formula & symmetry & case & observed & theory & calculated band gap [eV] \\
\hline
V$_4$C$_3$Si & P6$_3$/mmc, #194 & - & - & PBEsol & 0.0 \\
AlGa$_2$InO$_6$ & R3, #146 & -4.5% uniaxial strain along [1-100] & - & HSE06@PBE & 4.0 \\
MoWS$_2$Se$_2$ & P$\bar{6}$m2, #187 & - & MoWS2Se2 (alloy, P63/mmc): optical gap 1.74 eV (nanostructure, UV-Vis absorbance) & LDA & 0.8 \\
Sr2PbSnO6 & C2/m & +3% biaxial strain in the (001) plane & - & PBE & 0.7 \\
Na$_6$SbAsO$_8$ & P23, #195 & - & - & LDA & 2.6 \\
SnSiO4 & Cmmm & - & - & LDA+U & 2.4 \\
wurtzite CdTe & P6$_3$mc, #186 & - & CdTe (P63mc): band gap 1.47 eV (film, UV-Vis absorption) & HSE06@PBE & 1.5 \\
YLa$_3$O$_6$ & P3m1, #156 & - & - & LDA & 3.8 \\